Within PBE+U, Sr2Ca2Mn9O17 (C2) is found to have a unit-cell edge length a of 10.79 Å, a unit-cell parameter b of 6.187 Å, a c-axis length of 11.62 Å and an angle β between the conventional lattice vectors a and c of 98.90 °.
Within GGA-PBE, ordered CdSe0.5Te0.5 (R3m) (fixed Hg2SeTe cell) is found to have a shear modulus (VRH average) of 14.17 GPa, a VRH Young's modulus of 37.43 GPa, an elastic stiffness c11 of 57.04 GPa, an elastic stiffness c12 of 24.96 GPa, an elastic stiffness c13 of 22.00 GPa and an elastic stiffness c33 of 61.80 GPa.
Within LDA, MgSnO2 (P4mm) (remark: doubtful: it includes the strain energy of another functional's geometry) is found to have a formation energy from the elements of -1.99 eV/atom.
Within SevenNet-0 (machine-learned potential), ytterbium monoxide (Fm-3m) is found to have an average volume per atom of 13.4 Å³/atom. In the lab, it shows a volume of 14.35 Å³/atom (diffraction).
Ir4CoAl3 (P3m1) was studied in GGA-PBEsol, where its net spin moment equals 0.12 Bohr magnetons per atom.
ordered W0.6Mo0.4 (C2/m) (under +4.5% shear between [001] and [010]) was studied in GGA-PBEsol, where its mean nearest-neighbor separation equals 2.668 Å, its minimum distance from Mo to its nearest neighbors equals 2.666 Å and its longest center-to-vertex distance in the Mo coordination polyhedron equals 2.779 Å.
Within GGA-PBEsol, ZrSi2CGe2 (P3m1) is found to have a density of states within about 0.2 eV of the Fermi energy of 0.450 states/eV per atom.
GaAlAsSb (Pmm2) (fixed GaAlPSb cell) was studied in GGA-PBEsol, where its calculated E_gap equals 0.20 eV.
Within PET-MAD-S 1.6 (machine-learned potential), ordered Ta0.5Nb0.5N (Imm2) is found to have a shear modulus (VRH average) of 226.0 GPa, a VRH Young's modulus of 539.0 GPa, a ν (Hill average) of 0.193, a polycrystalline longitudinal sound velocity of 7.170 km s⁻¹, a speed of sound (shear waves, polycrystal) of 4.423 km s⁻¹ and a Debye temperature from elastic wave velocities of 656.2 K.
Within LDA, GeBi3SbTe7 (P3m1) (-2.4% uniaxial strain along [11-20]) (remark: doubtful: the gap is so narrow that the bands may be inverted) is found to have a harmonic mean of the directional hole effective masses of 0.059 m_0.
Within GGA-PBEsol, MoZr2TiSi8 (Amm2) is found to have an average volume per atom of 15.1 Å³/atom.
Within LDA, beta-tin monosulfide (Cmcm) (+1.2% [001] uniaxial strain) is found to have an average electron effective mass of 0.20 m_0. As measured, unstrained SnS (orthorhombic, Pnma) has an electron mass of 0.45 m_e (density-of-states).
HfZr2TiN4 (P4mm) was studied in GGA-PBE, where its formation energy from the elements equals -1.72 eV/atom.
Within HSE06@PBE, Cd2HgS3 (Imm2) (-2.25% (001) biaxial strain, out-of-plane dimension fixed) is found to have a calculated minimum direct band gap of 1.529 eV.
Co (Fm-3m) was studied in SevenNet-0 (machine-learned potential), where its shear modulus (VRH average) equals 56.41 GPa, its VRH Young's modulus equals 146.7 GPa, its elastic stiffness c11 equals 168.6 GPa, its elastic stiffness c12 equals 99.56 GPa, its elastic stiffness c44 equals 78.39 GPa and its ν (Hill average) equals 0.300. Measurements on it find a Young's modulus of 199.7 GPa (β (fcc), 298 K), a C11 of 225 GPa (298 K), a C12 of 160 GPa (298 K), a C44 of 92 GPa (298 K) and a Poisson's ratio of 0.337 (β (fcc), 298 K). Measurements on Co (hcp (A3), P63/mmc) find a shear modulus of 79.92 GPa.
Within r2SCAN+D3(BJ), NbTiS4 (P-6m2) is found to have an average volume per atom of 19.4 Å³/atom.
Within SevenNet-l3i5 (machine-learned potential), LiAgGa2 (Fm-3m) is found to have a formation energy from the elements of -0.17 eV/atom.
Within HSE06@PBE, GaAl6SbAs6 (Cm) is found to have a calculated E_gap of 1.72 eV.
Hf2WTiO8 (Pm) ((001)-plane biaxial strain: -0.8%) was studied in GGA-PBEsol, where its average volume per atom equals 11.5 Å³/atom.
rock-salt lanthanum monotelluride was studied in MACE-MPA-0 (machine-learned potential), where its bulk modulus B equals 55 GPa. Experiment gives LaTe (Fm-3m) a bulk modulus of 60.6 GPa.
Within GGA-PBEsol, InB4P5 (Cm) is found to have a formation energy from the elements of -0.17 eV/atom.
Within GGA-PBEsol, ZrNbN2 (P4/mmm) (+1% (001) biaxial strain, out-of-plane dimension fixed) is found to have a density of states within about 0.2 eV of the Fermi energy of 0.448 states/eV per atom, a strain energy per atom of 4.884 meV atom⁻¹ and a mean biaxial stress (tension positive) of 7.035 GPa.
In3GaAsSb3 (Pmm2) was studied in PET-OMAD-S (machine-learned potential), where its formation energy from the elements equals -0.10 eV/atom.
Be4I5Br3 (P1) (at 1.5 GPa) was studied in r2SCAN+rVV10 (remark: doubtful), where its harmonic mean of the directional hole effective masses equals 1.785 m_0.